monoclinic copper gold titanium oxide Cu2Au2TiO4 [P2/m] | r²SCAN+U (remark: the magnetic order is undecided) | largest atomic moment 0.69 μB | magnetisation 0.00 T | size of the spin polarisation at Fermi level 0.00 % | lead of parallel spins over the best other order -4 meV per magnetic atom
cubic manganese copper germanide MnCuGe [F-43m] | DFT-r2SCAN | largest atomic moment 3.92 μB | magnetisation 1.00 T | size of the spin polarisation at Fermi level 57 % | lead of parallel spins over the best other order 132 meV per magnetic atom
MgFe10V6O24 [C2/m] | DFT-r2SCAN | largest atomic moment 3.60 μB | magnetisation 0.00 T | size of the spin polarisation at Fermi level 71 % | lead of parallel spins over the best other order -214 meV per magnetic atom
monoclinic V2NiCu intermetallic [P21/m] | DFT-r2SCAN | largest atomic moment 1.72 μB | magnetisation 0.00 T | size of the spin polarisation at Fermi level 0.00 %
monoclinic iron scandium selenide FeScSe3 [C2/m] | r²SCAN+rVV10 | largest atomic moment 3.49 μB | magnetisation 0.00 T | lead of parallel spins over the best other order -278 meV per magnetic atom
LiLa2FeO6 [R-3] | r²SCAN+U | largest atomic moment 2.65 μB | magnetisation 0.00 T | lead of parallel spins over the best other order -9 meV per magnetic atom
Ru3O8 [P21/c] | DFT-r2SCAN | largest atomic moment 0.91 μB | magnetisation 0.00 T | size of the spin polarisation at Fermi level 0.00 % | lead of parallel spins over the best other order -75 meV per magnetic atom
monoclinic HfMnZn2 intermetallic [P21] | DFT-r2SCAN | largest atomic moment 3.93 μB | magnetisation 0.52 T | size of the spin polarisation at Fermi level 37 % | lead of parallel spins over the best other order 20 meV per magnetic atom
orthorhombic Cm6NiSb2 [Immm] | DFT-r2SCAN (remark: the magnetic order is undecided) | largest atomic moment 7.32 μB | magnetisation 1.41 T | size of the spin polarisation at Fermi level 24 % | lead of parallel spins over the best other order -37 meV per magnetic atom
tetragonal erbium manganese silicide ErMnSi [P4/nmm] | DFT-r2SCAN (remark: 4f moments left out) | largest atomic moment 3.52 μB | magnetisation 0.00 T | size of the spin polarisation at Fermi level 0.00 % | lead of parallel spins over the best other order -161.8 meV per magnetic atom
tetragonal Fe4GaMnO24Sc2Y8 [I41] | DFT-r2SCAN (remark: the magnetic order is undecided) | largest atomic moment 3.66 μB | magnetisation 0.09 T | lead of parallel spins over the best other order -15 meV per magnetic atom
hexagonal magnesium molybdenum chromium carbide Mg2MoCr3C2 [P63/mmc] | DFT-r2SCAN | largest atomic moment 2.17 μB | magnetisation 0.00 T | size of the spin polarisation at Fermi level 0.00 % | lead of parallel spins over the best other order -90 meV per magnetic atom
NbCo3P2 [Amm2] | r²SCAN+rVV10 | largest atomic moment 1.58 μB | magnetisation 0.39 T | size of the spin polarisation at Fermi level 95 % | lead of parallel spins over the best other order 19 meV per magnetic atom
orthorhombic calcium iron tantalum nitride Ca2Fe2TaN5 [Pca21] | DFT-r2SCAN | largest atomic moment 3.35 μB | magnetisation 0.00 T
monoclinic lanthanum molybdenum sulfide La3MoS6 [P21/m] | r²SCAN+rVV10 | largest atomic moment 1.32 μB | magnetisation 0.00 T | lead of parallel spins over the best other order -150 meV per magnetic atom
Mn13O16(PO4)2 [I4122] | DFT-HSE06 | largest atomic moment 4.31 μB | magnetisation 1.50 T | lead of parallel spins over the best other order 10 meV per magnetic atom
orthorhombic CuMoO4 (cupric molybdate) [Cmcm] | DFT-r2SCAN | largest atomic moment 0.70 μB | magnetisation 0.00 T | lead of parallel spins over the best other order -4 meV per magnetic atom
orthorhombic GeMnO4 [Pmmm] | DFT-r2SCAN | largest atomic moment 2.43 μB | magnetisation 0.00 T | lead of parallel spins over the best other order -28 meV per magnetic atom
hexagonal MnFe6Ni intermetallic [P-6m2] | DFT-r2SCAN | largest atomic moment 3.72 μB | magnetisation 1.58 T | size of the spin polarisation at Fermi level 52 % | lead of parallel spins over the best other order -13 meV per magnetic atom
tetragonal chromium germanide CrGe3 [P42/mnm] | DFT-r2SCAN | largest atomic moment 0.79 μB | magnetisation 0.00 T | size of the spin polarisation at Fermi level 0.00 % | lead of parallel spins over the best other order -15 meV per magnetic atom
monoclinic calcium iron nitride Ca2FeN3 [C2/c] | DFT-r2SCAN | largest atomic moment 2.18 μB | magnetisation 0.00 T | lead of parallel spins over the best other order -22 meV per magnetic atom
orthorhombic Mn3Co intermetallic [Cmcm] | DFT-r2SCAN | largest atomic moment 3.59 μB | magnetisation 1.01 T | size of the spin polarisation at Fermi level 6 % | lead of parallel spins over the best other order -245 meV per magnetic atom
orthorhombic gold ruthenium oxide Au2RuO5 [Pnnm] | DFT-r2SCAN | largest atomic moment 0.63 μB | magnetisation 0.00 T | lead of parallel spins over the best other order -75 meV per magnetic atom
tetragonal RbFeO2 (rubidium ferrite) [P42/ncm] | r²SCAN+U | largest atomic moment 3.67 μB | magnetisation 0.00 T | lead of parallel spins over the best other order -311 meV per magnetic atom [experiment: RbFeO2 (Pbca): ordered moment = 3.925 μB (for Fe, neutron powder diffraction)]